r2SCAN gives Ge2 La3 Pt4 [C2/m, #12] a ΔE$_{f}$ of -1.17 eV atom⁻¹.

In the lab, Ag1 In1 Te2 (I-42d) shows a formation enthalpy of -115 kJ/mol, or -0.298 eV per atom (at 298 K, by electromotive force measurements). PET-OMat-S (machine-learned potential) predicts that Ag1 In1 Te2 [Pna2$_{1}$, #33] has a ΔE$_{f}$ of -0.30 eV atom⁻¹.

LAK predicts that Se1 Sn4 Te3 [Pm$\bar{3}$m, #221] (remark: doubtful: it includes the strain energy of another functional's geometry) has a ΔE$_{f}$ of -0.14 eV atom⁻¹.

SG4 predicts that Ga4 Ge2 In3 [P$\bar{6}$2m, #189] (remark: doubtful: it includes the strain energy of another functional's geometry) has a ΔE$_{f}$ of 0.03 eV atom⁻¹.

SevenNet-0 (machine-learned potential) predicts that ZrV2Ru3 [P4/mmm] has a ΔE$_{f}$ of -0.33 eV atom⁻¹.

PBEsol gives Mg1 Se3 Te1 Zn3 [P3m1, #156] a ΔE$_{f}$ of -0.71 eV atom⁻¹.

r2SCAN gives Cu4C4N4TeSeS2 [Cm] a ΔE$_{f}$ of 0.20 eV atom⁻¹.

PBEsol gives O8 Ru1 Ta1 Ti1 V1 [Imm2, #44] a ΔE$_{f}$ of -2.37 eV atom⁻¹.

PBEsol gives Hf2TiMoN2 [Amm2] a ΔE$_{f}$ of -1.17 eV atom⁻¹.

PBEsol predicts that Ge3 Mg8 Si1 [Pm$\bar{3}$m, #221] has a ΔE$_{f}$ of -0.25 eV atom⁻¹.

rVV10 gives NbSeTe [R3m] a ΔE$_{f}$ of -0.58 eV atom⁻¹.

LDA gives Li2 S2 Se1 Sn1 [Cmc2$_{1}$, #36] (remark: doubtful: it includes the strain energy of another functional's geometry) a ΔE$_{f}$ of -0.92 eV atom⁻¹.

Experimentally, C6 Cr23 (Fm-3m) has a formation enthalpy of -87.2 kcal/mol (298 K). LDA gives C6 Cr23 [Fm$\bar{3}$m, #225] a ΔE$_{f}$ of -0.15 eV atom⁻¹.

r2SCAN predicts that Cs1 H4 Pd2 Rb3 [Amm2, #38] has a ΔE$_{f}$ of -0.29 eV atom⁻¹.

r2SCAN+SOC predicts that Hf3CP [Cmcm] (remark: doubtful: it includes the strain energy of another functional's geometry) has a ΔE$_{f}$ of -1.16 eV atom⁻¹.

BEEF-vdW gives Au2Ag7Ga2 [C2/m] (remark: doubtful: it includes the strain energy of another functional's geometry) a ΔE$_{f}$ of 0.01 eV atom⁻¹.

MACE-MPA-0 (machine-learned potential) gives Hf1 Ru1 Ti1 [Cmcm, #63] a ΔE$_{f}$ of -0.48 eV atom⁻¹.

r2SCAN-L gives Au3 La3 Pd2 [Cmcm, #63] (remark: doubtful: it includes the strain energy of another functional's geometry) a ΔE$_{f}$ of -0.86 eV atom⁻¹.

PBEsol predicts that SrMg2In6 [Immm] has a ΔE$_{f}$ of -0.16 eV atom⁻¹.

HSE06 predicts that Co2 Ir3 Rh3 Zr8 [Cm, #8] (remark: doubtful: it includes the strain energy of another functional's geometry) has a ΔE$_{f}$ of -0.78 eV atom⁻¹.

HSE06 gives Cu1 In2 Sb2 [P2$_{1}$/c, #14] (remark: doubtful: it includes the strain energy of another functional's geometry) a ΔE$_{f}$ of 0.00 eV atom⁻¹.

TM predicts that Ta1 W8 [I4/mmm, #139] (remark: doubtful: it includes the strain energy of another functional's geometry) has a ΔE$_{f}$ of -0.05 eV atom⁻¹.

PET-OMat-S (machine-learned potential) predicts that Hf2Zr3TiIn2 [Fmmm] has a ΔE$_{f}$ of -0.17 eV atom⁻¹.

rev-vdW-DF2 predicts that Ga2 Hf3 Ru4 Sc3 [I4/mmm, #139] (remark: doubtful: it includes the strain energy of another functional's geometry) has a ΔE$_{f}$ of -0.68 eV atom⁻¹.

r2SCAN+D3(BJ) predicts that Mo1 S4 Se4 W3 [Pm, #6] has a ΔE$_{f}$ of -0.83 eV atom⁻¹.

r2SCAN predicts that Co3 Cu6 Ni1 [C2, #5] has a ΔE$_{f}$ of 0.08 eV atom⁻¹.

MS-B86bl predicts that a nanosheet of Hf2 Se4 Te2 Ti1 [Cm, #8] (1-layer slab) (remark: doubtful: it includes the strain energy of another functional's geometry) has a ΔE$_{f}$ of -1.11 eV atom⁻¹.

PBEsol predicts that Co1 La1 Pt3 Rh1 [Imma, #74] (remark: not the ground state) has a ΔE$_{f}$ of -0.52 eV atom⁻¹.

r2SCAN+rVV10 predicts that Ni1 Ru4 Y5 [P4/mmm, #123] has a ΔE$_{f}$ of -0.33 eV atom⁻¹.

PBEsol predicts that Ag3Ge [P63/mmc] has a ΔE$_{f}$ of 0.06 eV atom⁻¹.

HSE06 predicts that Au3 Cu1 In1 [P2$_{1}$/c, #14] (remark: doubtful: it includes the strain energy of another functional's geometry) has a ΔE$_{f}$ of -0.14 eV atom⁻¹.

PBEsol predicts that Ag1 Al1 S4 Zn2 [I$\bar{4}$2m, #121] has a ΔE$_{f}$ of -0.78 eV atom⁻¹.